DFT results

At the SevenNet-l3i5 (machine-learned potential) level, Ba₂O₆TiZr in P4/mmm shows a volume of 14.3 Å3/atom.
At the SevenNet-l3i5 (machine-learned potential) level, AuGa2 in Fm-3m shows a volume of 20.0 Å3/atom. Experimentally, it has a volume of 18.57 Å³/atom (diffraction).
According to DFT (r2SCAN), β-Y2Si2O7 in C2/m (+1% uniaxial strain along [001]) has a volume of 13.1 Å3/atom. In experiments on unstrained Y2Si2O7 (C2/m), the volume is 12.91 Å³/atom (100 K, diffraction).
According to DFT (r2SCAN), table salt has a volume of 21.7 Å3/atom. Experiment gives it a volume of 22.43 Å³/atom (298 K, diffraction).
At the SevenNet-0 (machine-learned potential) level, C₃PbSn₂ in P3m1 (under uniaxial strain of -3% in the [0001] direction) shows a volume of 16.8 Å3/atom.
According to GFN1-xTB (tight binding), fcc niobium metal has a volume of 19.1 Å3/atom. Measurements on Nb (Im-3m) find a volume of 18.56 Å³/atom (diffraction).
At the MACE-MPA-0+D3(BJ) (machine-learned potential) level, MoS₃TeW in Imm2 ((010) plane strained biaxially by -1.5%) shows a volume of 19.1 Å3/atom.
At the PET-OMat-S+D3(BJ) (machine-learned potential) level, Bi₃InSe₃Te₃ in R3m shows a volume of 30.0 Å3/atom.
At the vdW-DF2 level, GeO₄Zn₃ in R3m ((0001) plane strained biaxially by +1%) shows a volume of 13.8 Å3/atom.
At the DFT (LDA) level, AsF₂KSn₂ in P6̄m2 (at 2 GPa) shows a volume of 20.0 Å3/atom.
According to PET-OMat-S (machine-learned potential), Co₃GaNbTa in P6̄m2 (under uniaxial strain of -2.4% in the [0001] direction) has a volume of 13.2 Å3/atom.
According to DFT (r2SCAN), monoclinic silver(I) carbonate has a volume of 12.5 Å3/atom. Experimentally, it has a volume of 12.57 Å³/atom (diffraction).